Calculated properties

| formula | symmetry | theory | volume [Å³/atom] | measured |
|---|---|---|---|---|
| BaIr$_{2}$P$_{2}$ | #154 | r2SCAN+rVV10 | 19.4 | BaIr2P2 (I4/mmm): volume 19.58 Å³/atom (diffraction) |
| FeAs$_{3}$ | #14 | r2SCAN | 17.6 | - |
| Cs2CuSc3Se6 | P321 | r2SCAN+rVV10 | 28.7 | - |
| NaSr3O3F | I-43m | PBEsol | 16.2 | - |
| ZrFeSn | #216 | r2SCAN | 20.6 | - |
| NaY$_{3}$N$_{3}$ | #123 | r2SCAN | 17.1 | - |
| La$_{2}$Th | #71 | r2SCAN+rVV10 | 33.7 | - |
| RuPtGa$_{2}$ | #225 | r2SCAN | 14.0 | - |